Zn5S2SeTe2 (R3m, No. 160), (11-20) surface, 4.0-Å-thick slab | LDA | electron affinity (EA) 3.11 eV
Ca2Au3InGa4 (P-4m2, No. 115) | PBEsol | ΔHf -0.54 eV/atom
Zn2GeTe4 (I-42m, No. 121) | r²SCAN | average electron effective mass 0.47 m0
NbCoAl5 (P4/mmm, No. 123), neutral Co vacancy (V_{Co}), 28-site supercell | r²SCAN | avg. 1NN radial relaxation around the defect (+ outward, − inward) -0.025 Å | greatest distance moved by any host atom 0.037 Å
tetragonal Nb4N3, Au atom occupying a Nb lattice site (Au_{Nb}) (5-fold site), 1 out of 20 | PET-OMat-S (machine-learned potential) | substitution energy E_sub 2.91 eV
BaAuIn3 (I4mm, No. 107), (100) surface, 4.7-Å-thick slab | r²SCAN | work function φ 3.57 eV
LaAg2Si2 (I4/mmm, No. 139), As atom occupying a Si lattice site (As_{Si}), 1 out of 10 | HSE06 | density of states N(E) averaged over approximately EF ± 0.4 eV 0.189 states/eV per atom
Pt2Te3 (C2/m) | r²SCAN+rVV10 | unit-cell edge length a 6.949 Å | length of lattice vector b 4.013 Å | lattice parameter c 17.38 Å
HfZrCo2Ni2In2 (P-4m2, No. 115) | r²SCAN | total magnetic moment per atom 0.49 μB/atom
FeNi2 (P-62m, No. 189) | HSE06 (remark: doubtful: the cells may be in different spin or electronic states, so their differences needn't come from the stated change) | total magnetic moment per atom 1.49 μB/atom [measured: FeNi2 (alloy, Fm-3m): saturation moment per atom 1.444 μB (2 K, SQUID)]
cadmium fluoride (P4_2/mnm, No. 136) | DD-RSH-CAM | theoretical maximum gap around the Fermi energy 8.641 eV | theoretical highest occupied to lowest unoccupied eigenvalue gap 8.641 eV [measured: CdF2 (Fm-3m): band gap 7.8 eV (an indirect gap, at an unstated temperature)]
Hf2ZrNi4Si4 (Immm) | HSE06 | density of states N(E) averaged over approximately EF ± 0.4 eV 0.239 states/eV per atom
Sn2Si3GeSe12 (P1, No. 1) | PET-MAD-S 1.6+D3(BJ) (machine-learned potential) | speed of sound (shear waves, polycrystal) 1.851 km s⁻¹ | elastic Debye temperature θD 203.5 K
CdZn2STe2 (I-4m2, No. 119), (100) surface, 8.4-Å-thick slab | rMS-RPBEl (remark: doubtful: it includes the strain energy of another functional's geometry) | surface energy per unit area 0.13 J/m2
Sr5CaZn6 (Cmmm, No. 65) | AM05 | cell volume per atom 26.6 A^3/atom
Ti4MoSi3 (Cmmm, No. 65), neutral Ti vacancy (V_{Ti}), 32-site supercell | r²SCAN | avg. 1NN radial relaxation around the defect (+ outward, − inward) -0.036 Å | greatest distance moved by any host atom 0.258 Å
V3Te (Pm-3n, No. 223), I atom occupying a Te lattice site (I_{Te}), 1 out of 8 | r²SCAN | density of states N(E) averaged over approximately EF ± 0.4 eV 0.630 states/eV per atom
W2SiGe3 (Amm2, No. 38) | PBEsol | cell volume per atom 14.8 A^3/atom
Ti3Ir (Fm-3m, No. 225), (110) surface, 8.8-Å-thick slab | HSE06 | density of states N(E) averaged over approximately EF ± 0.2 eV 0.948 states/eV per atom
Ti2VO6 (Pnnm, No. 58) | optB88-vdW | density of states N(E) averaged over approximately EF ± 0.4 eV 0.268 states/eV per atom | spin polarisation near the Fermi level 87.66 % | maximum local spin moment 0.860 μB
Al2BAs3 (I-4m2, No. 119), Si atom occupying a B lattice site (Si_{B}), 1 out of 5 | LDA (remark: doubtful: it includes the strain energy of another functional's geometry) | substitution energy E_sub -0.62 eV
Ag3CuAl2 (P3m1, No. 156), Si atom occupying an Al lattice site (Si_{Al}) (site 2 of 2), 1 out of 8 | r²SCAN+SOC (remark: doubtful: it includes the strain energy of another functional's geometry) | substitution energy E_sub 0.83 eV
Pt3Ag2 (R-3m, No. 166) | EAM (force field) | lowest q = 0 optical phonon frequency ν_opt (minus sign if imaginary) 35.35 cm-1
La5FeAg2 (Pbam, No. 55), (010) surface, 12.2-Å-thick slab | vdW-DF3-opt2 | density of states N(E) averaged over approximately EF ± 0.2 eV 0.960 states/eV per atom